PdCoO₂ delafossite was studied in r²SCAN+D4, where its elastic stiffness c33 equals 610 GPa, its elastic stiffness c44 equals 60.1 GPa and its elastic stiffness c66 equals 111 GPa.

Na3As-type Na₃Sb was studied in HSE06, where its calculated electronic band gap equals 0.98 eV. Measurements on it find a band gap of 1.1 eV (hexagonal, Na3As type, n-type).

cubic BAs was studied in revPBE+D3, where its zone-center transverse-optic mode frequency ωTO equals 710 cm-1. When it is measured, the zone-centre TO phonon is 695 cm⁻¹ (zinc blende, Raman scattering).

Within MS2, Pt₂B (space group P6₃/mmc) is found to have a cell parameter a of 2.892 Å and a length of lattice vector c of 10.331 Å.

olivine-type Cd₂GeO₄ (space group Pnma) was studied in LAK, where its volume equals 14.2 Å^3/atom. When it is measured, the volume is 13.54 Å³/atom (diffraction).

Within LAK, AlTi₃C₂ (space group P6₃/mmc) (remark: the same as without the splitting, since it is a metal in LAK) is found to have a highest zone-centre mode frequency (LO/TO splitting included) of 672 cm-1.

half-Heusler NiYSb was studied in optB86b-vdW, where its volume equals 21.0 Å^3/atom. In experiments on NiYSb (F-43m), the volume is 20.96 Å³/atom (diffraction).

Within r²SCAN0, cubic SrF₂ is found to have a volume of 16.0 Å^3/atom. When it is measured, the volume is 16.26 Å³/atom (diffraction).